Calculated properties

| crystal | space group | functional | lattice constant a [Å] | lattice constant b [Å] | lattice constant c [Å] | density [g/cm³] | mean distance to the nearest neighbour [Å] | shortest distance from O to its first shell of neighbours [Å] | experiment |
|---|---|---|---|---|---|---|---|---|---|
| orthorhombic WPO₅ | Pnma, orthorhombic | PBEsol | 11.23 | 5.323 | 6.642 | 4.933 | 1.624 | 1.524 | a = 11.188, b = 5.228, c = 6.558 Å (single crystal, single-crystal X-ray diffraction at room temperature, on the paper's own axes) |